Calculated properties

We ran our DFT code (PBEsol) on Si: the Si(001) surface with 1 As, 2 B and 2 H added, structure 6d59a7 and found that its E − E_start is -3.85 eV. We ran DFT (LDA) on AlScO₃ perovskite (compare: mixture) and found that its LDA equilibrium volume is 8.98 Å^3/atom and its LDA formation energy is -3.676 eV atom⁻¹. As measured, AlScO3 (Pnma) has a volume of 9.30 Å³/atom (293 K, diffraction). When the (100) surface of SrPdPb (Pnma) is calculated with DFT-r2SCAN, the surface energy σ is 0.82 J/m2. We ran r²SCAN+rVV10 on LiCe2Os (Fm-3m) and found that its average volume per atom is 21.3 Å^3/atom. When SrRa₂TeO₆ (Fm3̄m, cubic) is calculated with DFT-r2SCAN, the calculated density is 7.71 g/cm3, the decomposition energy (negative if stable) is -84 meV atom⁻¹ and the atomization energy per atom is 4.92 eV atom⁻¹. We ran DFT-PBE on hydrogen at 95 °C in molybdenum with 150 ppm added scandium and found that its migration barrier ΔEm is 0.119 eV and its trap binding energy is 0.265 eV. We ran DFT-r2SCAN on Pb₂Sb₂O₇ (Fd3̄m, cubic) and found that its maximum local magnetic moment is 0.13 Bohr magnetons, its net magnetization is 0.01 T, its Fermi-level spin polarization magnitude is 89 % and its E(lowest non-FM order) − E(FM) is 6 meV per magnetic atom. When a (001)-oriented Zr₁₂P₁₃Se₁₁ surface (Pmm2, orthorhombic) is calculated with r²SCAN+rVV10, the surface energy σ is 0.41 J/m2. We ran r²SCAN+rVV10 on BeAu2I4 (I41/a) and found that its formation energy is -0.25 eV atom⁻¹. When CdPb₂Cl₂F₄ (I4/mmm, tetragonal) is calculated with a hybrid's calculation of manganese's light (HSE06 ΔSCF on r²SCAN+U's structure, scaled to measurement), the emission energy Eem of Mn²⁺ is 2.34 eV. When Li₂Si₂O₅ (Ccc2, orthorhombic) is calculated with DFT-HSE06, the calculated minimum vertical gap between the valence and conduction bands is 7.28 eV. We ran DFT-HSE06 on B₄AsP₃ (P3m1, trigonal) and found that its calculated minimum vertical gap between the valence and conduction bands is 3.80 eV. When the point defect Hᵢ in Ba₂AsI (R3̄m, rhombohedral) is calculated with r²SCAN+rVV10, against HSE06's band edges, the donor CTL below the CB minimum is 0.55 eV, the EA − EV is 1.26 eV and the depth of the defect's deepest level from the nearer band edge is 0.55 eV. We ran r²SCAN+rVV10 on IrB₂ (C2/m, monoclinic) and found that its calculated density is 12.75 g/cm3, its atomization energy per atom is 6.75 eV atom⁻¹ and its density of states at the Fermi level is 0.37 per eV per atom. When MgTe with 48% ZnTe, doped with 10^17.65 cm⁻³ Li, grown at 600 °C with anion share 1 is calculated with HSE (33% exact exchange) defect energies in mass action (remark: in holes, at the solubility limit), the log₁₀ of the upper limit on doping in cm⁻³ is 16.24. When a (011̄8)-oriented AlGaN₂ surface (R3m, rhombohedral) is calculated with r²SCAN+rVV10, the semi-local DFT ionization potential (IP) is 6.10 eV and the electron affinity χ from a semilocal functional is 2.74 eV. When a (0001)-oriented Ru₄ThSr surface (P3̄m1, trigonal) (another cut) is calculated with DFT-PBE, the surface energy σ is 0.84 J/m2. When SrMo₂O₁₁Se₂ (P1̄, triclinic) is calculated with r²SCAN+rVV10, the net magnetization is 0.00 μB per atom. When orthorhombic W₃Al₂O₁₂ is calculated with DFT-r2SCAN, the calculated minimum vertical gap between the valence and conduction bands is 5.08 eV. We ran the study of a defect (r²SCAN, against HSE06's band edges) on the point defect Hᵢ in CuAcSe₂ (Pnma, orthorhombic) and found that its ΔHf of the defect at EF = E_VBM + Eg/2 in its most favorable growth limit is 1.68 eV. We ran DFT-r2SCAN on CdK₂I₂F₂ (I4/mmm, tetragonal) and found that its electron effective mass m* is 0.46 m0. We ran VASP (PBE, half hole) on the silicon dimer with one chlorine atom at each end on a surface strained by +1% and found that its Si 2p chemical shift for the left atom is 0.75 eV and its 2p core-level shift (CLS) of the right-hand silicon atom is 0.75 eV. When MgNaH₃ (R3̄c, rhombohedral) is calculated with DFT-r2SCAN, the calculated density is 1.53 g/cm3, the decomposition energy (negative if stable) is -14 meV atom⁻¹ and the atomization energy per atom is 2.26 eV atom⁻¹. We ran r²SCAN+rVV10 on Al₂Ba₃Si₂H₄ (R3̄m, rhombohedral) and found that its average volume per atom is 20.9 Å^3/atom. We ran DFT-r2SCAN on Pa₃LaAs (I4/mmm, tetragonal) and found that its average volume per atom is 25.5 Å^3/atom. When Ga3InAs4 on GaAs at +0% strain, cation first is calculated with VASP (LAK) (remark: positive if it keeps its carrier in the second material), the conduction-band offset ΔEc is -0.240 eV. When Ir on 2-plane AlP on GaP(110) is calculated with DFT-PBEsol, the log10 of the midgap density of states is 13.40 per eV and cm² and the work of separation per unit area is 2.27 J/m2. When Ir₂ZrMgSb₂ (P4̄m2, tetragonal) is calculated with DFT-r2SCAN, the average volume per atom is 20.7 Å^3/atom. We ran the Hubbard-I limit (on PBEsol, with multiplets scaled to measurement) on YbCs₂I₂Br₂ (I4/mmm, tetragonal) and found that its Hubbard-I f-ion valence is 2. We ran DFT-r2SCAN on RuZrP (Pnma, orthorhombic) and found that its average volume per atom is 15.3 Å^3/atom. We ran our DFT code (r²SCAN) on copper-doped ZnTe with a dopant concentration of 10^20.7 cm⁻³, grown at 1000 °C and anion share 1 and found that its log10 hole carrier concentration (cm-3) is 20.67, its log10 of the compensating charge concentration in cm⁻³ is 18.09, its log10 of the solid solubility limit in atoms/cm³ is 20.68 and its chemical-potential supersaturation is 0.0133 eV. We ran DFT-PBE on a (221)-oriented L12 AuCu₃ surface and found that its surface energy σ is 1.26 J/m2.